DFT results

With LDA, we obtain for HfAg$_{2}$BaSe$_{4}$ (space group I222) a calculated minimum direct energy gap of 1.060 eV. With HSE06, we obtain for a (001)-oriented surface of alpha-cristobalite SiO$_{2}$ (space group P4$_{1}$2$_{1}$2) (film 8.8 angstroms in thickness) a calculated minimum direct energy gap of 5.477 eV. In the lab, bulk SiO2 (P42/mnm) shows an optical gap of 8.75 eV (single crystal, 290 K, optical absorption threshold). With LDA, we obtain for a sheet of SbAsO3 (space group P21/c) (1 layer) a calculated minimum direct energy gap of 4.103 eV. Calculations on a (100)-oriented surface of SnHgCs$_{2}$Te$_{4}$ (space group I$\bar{4}$2m) (film 13.5 angstroms in thickness) with HISS yield a calculated minimum direct energy gap of 2.033 eV.